Within vdW-DF-cx, a Fᵢ (q = 0) center in 1T-platinum diselenide (P-3m1) (27-atom supercell) is found to have a density of electronic states g(E) within roughly 0.4 eV on either side of the Fermi level of 0.240 states/eV per atom. CoNiSi₄ (P-1) was studied in DFT-PBEsol, where its density of electronic states g(E) within roughly 0.4 eV on either side of the Fermi level equals 0.184 states/eV per atom. Within DFT-PBEsol, a Sb_Si center (next to 3 C) in GeSi₃C₃Sn (P3m1) (1 out of 12) is found to have a density of electronic states g(E) within roughly 0.4 eV on either side of the Fermi level of 0.183 states/eV per atom. A V_Pt (q = 0) center in Janus PtSSe (27-atom supercell) was studied in DFT-PBE (remark: doubtful), where its density of electronic states g(E) within roughly 0.4 eV on either side of the Fermi level equals 0.254 states/eV per atom. TaW2N3 (Pm) was studied in rev-vdW-DF2, where its density of electronic states g(E) within roughly 0.4 eV on either side of the Fermi level equals 0.464 states/eV per atom. Within DFT-PBEsol, TiW₂ (P-3m1) is found to have a density of electronic states g(E) within roughly 0.4 eV on either side of the Fermi level of 0.912 states/eV per atom. Pt₄AlTlP₃I₃ (P3m1) was studied in DFT-PBE, where its density of electronic states g(E) within roughly 0.4 eV on either side of the Fermi level equals 0.431 states/eV per atom. A V_Al (q = 0) center in Cu₃Al (P4/mmm) (32-atom supercell) was studied in DFT-PBEsol, where its density of electronic states g(E) within roughly 0.4 eV on either side of the Fermi level equals 0.296 states/eV per atom. MgAu (R-3m) was studied in DFT (r2SCAN), where its density of electronic states g(E) within roughly 0.4 eV on either side of the Fermi level equals 0.266 states/eV per atom. An Alᵢ (q = 0) center in hexagonal close-packed aluminum (48-atom supercell) was studied in DFT-PBEsol (remark: doubtful), where its density of electronic states g(E) within roughly 0.4 eV on either side of the Fermi level equals 0.439 states/eV per atom. Within DFT-PBE, Ti substituting for Nb in SbNbS4 (P-6m2) (1 in 4) is found to have a density of electronic states g(E) within roughly 0.4 eV on either side of the Fermi level of 0.539 states/eV per atom, a spin polarization near the Fermi level of 0.66 %, a total magnetization of the cell of 1.565 μ_B and a highest spin moment of any atom of 0.467 μ_B. Y substituting for La in LaAuSb2 (P4/nmm) (25% Y) was studied in SCAN, where its density of electronic states g(E) within roughly 0.4 eV on either side of the Fermi level equals 0.274 states/eV per atom. In experiments on Na (Im-3m), the plasma energy is 5.7 eV (Drude fit to optical data) and the plasma energy is 5.7 eV (by fitting optical data). In experiments on Na (bcc, Im-3m), the plasma energy is 5.71 eV (optical). Within DFT (LDA), hexagonal close-packed sodium is found to have a density of electronic states g(E) within roughly 0.4 eV on either side of the Fermi level of 0.450 states/eV per atom, a Drude plasma energy ħω_p averaged over directions of 6.205 eV, an unscreened plasma energy in the basal plane of 6.181 eV, a free-carrier plasma energy in the c direction of 6.251 eV, a ρ × λ (directional average) of 13.91 10⁻¹⁶ Ω m² and a basal-plane resistivity scaling figure of merit (ρ0λ) of 13.94 10⁻¹⁶ Ω m². Within DFT-PBEsol, Lu4Pt2CoNiSb4 (R3m) is found to have a density of electronic states g(E) within roughly 0.4 eV on either side of the Fermi level of 0.342 states/eV per atom. TiGeSi (P2) was studied in DFT-PBE, where its density of electronic states g(E) within roughly 0.4 eV on either side of the Fermi level equals 0.377 states/eV per atom. A neutral As-on-Al antisite in rock-salt AlAs (Fm-3m) (54-atom cell) was studied in DFT (r2SCAN) (remark: doubtful), where its density of electronic states g(E) within roughly 0.4 eV on either side of the Fermi level equals 0.292 states/eV per atom.